Computed values

Crystal  Symmetry  Case  expt.  Method  Result
ScAl$_{3}$N$_{4}$  P3m1  (0001) biaxial strain, ε = -0.5%  -  vdW-DF2  computed minimum direct band gap 2.935 eV
Cs$_{2}$HfF$_{6}$  P$\bar{3}$m1  lattice parameters set to Fr$_{2}$HfF$_{6}$ values  -  DD-r2SCANH  computed minimum direct band gap 12.77 eV
BeZn$_{4}$S$_{5}$  I$\bar{4}$m2  ε$_{biax}$ = +2.4% in the (001) plane, all other strains zero  -  HSE  computed minimum direct band gap 3.471 eV; strain energy per atom 11.09 meV per atom; average in-plane stress (σ$_{xx}$ + σ$_{yy}$)/2 (tensile > 0) 3.757 GPa
Mg2Cd4SeTe5  P3m1  -  -  HSE  computed minimum direct band gap 1.478 eV; orientationally averaged effective hole mass (harmonic average) 0.324 m_e
Ga$_{3}$AlP$_{3}$Sb  Amm2  lattice parameters set to Ga$_{3}$AlAs$_{3}$Sb values  -  GGA-PBEsol  computed minimum direct band gap 0.212 eV
InAl$_{2}$P$_{3}$  Imm2  ε$_{biax}$ = +2.4% in the (001) plane, all other strains zero  -  r²SCAN  computed minimum direct band gap 2.032 eV
rock-salt BN  -  -  BN (hexagonal (h-BN), P63/mmc): smallest direct gap = 6.4 eV (film, 300 K, photocurrent spectroscopy)  r2SCAN+D3(BJ)  computed minimum direct band gap 6.553 eV
Mg$_{2}$CdP$_{2}$  P3m1  lattice parameters set to Mg$_{2}$ZnP$_{2}$ values  -  MN15  computed minimum direct band gap 3.706 eV